Simulation summary

ZnInSbTe (Pmn21) by r2SCAN+rVV10 -> formation energy per atom -0.34 eV/atom
Ba2SnS4 (#14) by r²SCAN -> formation energy per atom -1.68 eV/atom
Ti6Al2Ge4C3 (C2/c) by r²SCAN -> formation energy per atom -0.65 eV/atom
Nb2MnFeSi2 (P21/m) by r²SCAN -> formation energy per atom -0.59 eV/atom
Cs2Ca6Ag2SnSb3 (P4mm) by r2SCAN+rVV10 -> formation energy per atom -0.82 eV/atom
MgTe (#58) by r²SCAN -> formation energy per atom -1.03 eV/atom; vs measured: MgTe (P63mc): formation enthalpy -208 kJ/mol (powder, tabulated experimental enthalpy)
PtMoO4 (#14) by r2SCAN+U -> formation energy per atom -1.37 eV/atom
AgC4N3 (#7), no spin by r2SCAN+D4 -> formation energy per atom 0.50 eV/atom
ThAgPO (#12) by r²SCAN -> formation energy per atom -1.97 eV/atom
ZnVO3F (#31) by r2SCAN+rVV10 -> formation energy per atom -2.38 eV/atom
Mg13Ni4VO18 (#12) by r2SCAN+U -> formation energy per atom -2.60 eV/atom
Zn3B2N4 (R-3m) by HSE -> formation energy per atom -0.32 eV/atom
Ca12Si3O16(OH)4 (#114) by GGA-PBEsol -> formation energy per atom -2.78 eV/atom
LaBO3 (#160) by r2SCAN+rVV10 -> formation energy per atom -3.31 eV/atom
CoSiO3 (R-3) by r2SCAN+U -> formation energy per atom -2.30 eV/atom
In(SeO4)(OH) (#2) by HSE06+D3 -> formation energy per atom -1.08 eV/atom
Ba4La2Fe3GaO12F2 (Pmma) by r2SCAN+U -> formation energy per atom -2.90 eV/atom
MgZn4O5 (#119) by HSE -> formation energy per atom -1.76 eV/atom
Ba2Nb2O7 (#62) by r2SCAN+rVV10 -> formation energy per atom -3.24 eV/atom
K2Mo9N12 (#162) by r²SCAN -> formation energy per atom -0.51 eV/atom
MnV2S3 (#193) by r²SCAN -> formation energy per atom -1.24 eV/atom
Al3SbTe3 (C2221) by r2SCAN+rVV10 -> formation energy per atom -0.44 eV/atom
PtCr2O6 (#136) by r²SCAN -> formation energy per atom -1.67 eV/atom
Cu3Sn4 (#12) by r²SCAN -> formation energy per atom 0.08 eV/atom